First-principles data

SevenNet-0 (machine-learned potential) predicts that skutterudite RhSb3 has a shear modulus (VRH average) of 20.81 GPa, a Young's modulus (Voigt–Reuss–Hill average) of 57.85 GPa, an elastic stiffness c11 of 127.5 GPa, an elastic stiffness c12 of 67.74 GPa, an elastic stiffness c44 of 16.29 GPa and a Voigt-Reuss-Hill Poisson ratio ν_VRH of 0.390.

DFT (PBE) gives L12 PdFe3 a bulk modulus B0 of 162 GPa.

WC gives wurtzite AlAs [P63mc] (+1.2% biaxial strain in the (10-10) plane) a computed Eg (direct) of 1.625 eV. In the lab, unstrained AlAs (F-43m) shows a smallest direct gap of 3.0 eV (298 K).

DFT (PBEsol) gives orthorhombic Pb2SnS2Se [Imm2] a mean atomic volume of 25.8 Å³ per atom.

DFT (PBE) predicts that trigonal ScTa3Fe8 [P3m1] (ferromagnetic order) has a formation enthalpy of -0.20 eV/atom.

DFT (PBE) gives fluorite CdF2 [Fm-3m] a D_calc of 6.071 g/cm3, a ⟨dNN⟩ of 2.373 Å, a lattice constant a of 5.480 Å and an avg. NN distance at the Cd site (8 neighbors) of 2.373 Å. In experiments on it, the density is 6.382 g/cm³ (293 K) and a = 5.39 Å (cF12).

r2SCAN+D4 predicts that wurtzite InAs has a mean atomic volume of 28.2 Å³ per atom. Measurements on InAs (F-43m) find a volume of 27.79 Å³/atom (diffraction).

HSE06@PBE predicts that orthorhombic GaAl2B3N6 [Amm2] (at p = 4 GPa) has a computed Eg (direct) of 3.337 eV.